DFT results

Sm₂Cu(SO₄)₂(TeO₃)₂ (P1̄) by r²SCAN+U => volume 13.8 A^3/atom [measured: volume = 13.80 Å³/atom (298 K, diffraction)]
Pt₆Al₂B (platinum aluminum boride) (Fm3̄m) by r2SCAN => volume 14.4 A^3/atom
PbBiNpO₆ (lead bismuth neptunium oxide) (P4₂nm) by r2SCAN => volume 17.3 A^3/atom
intermetallic Y₃Pd₂Ga₄ (C2/m) by r2SCAN => volume 20.1 A^3/atom